Calculated properties

At the PBEsol level, SrCaHf2O6 [Fm-3m] (remark: doubtful) shows a hole mass (harmonic mean over directions) of 1.222 m_e.
According to Vashishta (force field), cubic indium phosphide [F-43m] ((001) in-plane biaxial strain of +1.2%) has a lowest optical phonon at the zone centre (negative if imaginary) of 311.2 cm⁻¹.
At the r2SCANh level, Cu2O [Pn-3m] shows a computed band gap of 1.68 eV. In experiments on Cu2O (Pn-3m), the band gap is 2.1 eV (direct).
At the PBEsol level, rhombohedral bismuth ferrite (+3% uniaxial strain parallel to [0001]) (remark: not the ground state) shows a net magnetic moment of 0.66 μB/atom. As measured, BiFeO3 (perovskite) has a saturation moment per atom of 0.01 μB (in a saturating field, 5 K, weak ferromagnetism of canted antiferromagnet, epitaxial film, SQUID magnetometry).
At the r2SCAN level, tantalum nitride [P63mc] shows a density of states within about 0.2 eV of the Fermi level of 0.177 states/eV per atom, a mean Fermi velocity of 2.792 10⁵ m/s, a shear modulus (Hill average) of 78.92 GPa, a Young's modulus (Hill average) of 215.2 GPa, an elastic constant C11 of 345.6 GPa and an elastic constant C12 of 172.9 GPa. Measurements on TaN (ε, P-62m) find a Young's modulus of 575.65 GPa (293 K).
According to SCAN, Ge3 Nb1 O8 [P-4m2] (cell parameters taken from Hf3NbO8) has a density of states within about 0.4 eV of the Fermi level of 0.142 states/eV per atom.
According to PBE, Hf2SnSiO8 [I-4m2] (+3% biaxial strain in the (001) plane) has a lattice constant a of 6.949 Å, a lattice constant c of 6.304 Å, a density of 6.892 g/cm³, a mean distance to the nearest neighbour of 1.866 Å, a shortest distance from Si to its first shell of neighbours of 1.663 Å and a longest distance from Si to its first shell of neighbours of 1.663 Å.
According to optB88-vdW, antifluorite rubidium sulfide (at a pressure of 3 GPa) has a computed band gap of 2.15 eV.
According to SevenNet-0 (machine-learned potential), FeB-type titanium monosilicide [Pnma] (at a pressure of 5 GPa) has a volume of 14.4 Å³/atom.
At the PBE level, Ge5Si3 [P3m1] shows a lattice constant a of 3.986 Å, a lattice constant c of 13.09 Å, a density of 4.127 g/cm³, a mean distance to the nearest neighbour of 2.433 Å, a shortest distance from Ge to its first shell of neighbours of 2.419 Å and a longest distance from Ge to its first shell of neighbours of 2.492 Å.
At the LDA level, zinc-blende ZnS [F-43m] (+3% biaxial strain in the (001) plane, other dimensions held) shows a computed band gap of 1.47 eV. Measurements on unstrained ZnS (β, F-43m) find a band gap of 3.54 eV (300 K).
According to HSE06, Bi3 Ge1 Sb1 Te7 [P3m1] has a computed smallest direct gap of 0.619 eV.
At the vdW-DF-cx level, Bi4 Sn1 Te7 [P-3m1] shows a computed band gap of 0.32 eV.
At the PBE level, Nb2 P5 [Pnma] shows a computed band gap of 0.00 eV. In experiments on Nb2 P5 (Pnma), the band gap is 0 eV (a metal, no gap).
According to PET-MAD-S 1.6 (machine-learned potential), BaZrSb6 [C2/m] has a volume of 31.9 Å³/atom.
At the r2SCAN level, Ga8 Zr1 [I4/mmm] shows a density of states within about 0.2 eV of the Fermi level of 0.522 states/eV per atom.
According to vdW-DF2, Ga1 O3 Sc1 [P63/mmc] has a volume of 12.0 Å³/atom.
According to PBEsol, In1 N2 Sc1 [Cm] (-1.2% uniaxial strain parallel to [100]) has a volume of 11.9 Å³/atom.
At the MACE-MPA-0 (machine-learned potential) level, Co1 Ge2 Mn2 Ni1 [P-6m2] shows a shear modulus (Hill average) of 63.27 GPa, a Young's modulus (Hill average) of 164.1 GPa, an elastic constant C11 of 279.6 GPa, an elastic constant C12 of 129.4 GPa, an elastic constant C13 of 61.95 GPa and an elastic constant C33 of 189.8 GPa.
At the HSE06 level, Cl1 Cs1 I2 Pb1 [Pmmm] (at a pressure of 1 GPa) shows a computed band gap of 3.08 eV.
At the PBE0@PBE level, a two-dimensional (2D) nanosheet of molybdenum ditelluride (uniaxial Δa/a0 = +2.4%, with a the shortest lattice vector) shows an ionization energy of 5.40 eV.
At the r2SCAN+SOC level, molybdenum mononitride [P63/mmc] (cell parameters taken from NbN) shows a density of states within about 0.2 eV of the Fermi level of 0.922 states/eV per atom and a mean Fermi velocity of 3.247 10⁵ m/s.
According to PBEsol, Cu2 Ni1 Sn1 [F-43m] has a volume of 13.3 Å³/atom. In the lab, Cu2 Ni1 Sn1 (Fm-3m) shows a volume of 13.26 Å³/atom (diffraction).
According to PBEsol, a two-dimensional (2D) nanosheet of gallium(II) sulfide (εyy = +1.5%, other strain components zero, y in-plane and ⊥ shortest lattice vector) has a height between the outermost atoms of 4.590 Å and a longest distance from Ga to its first shell of neighbours of 2.435 Å.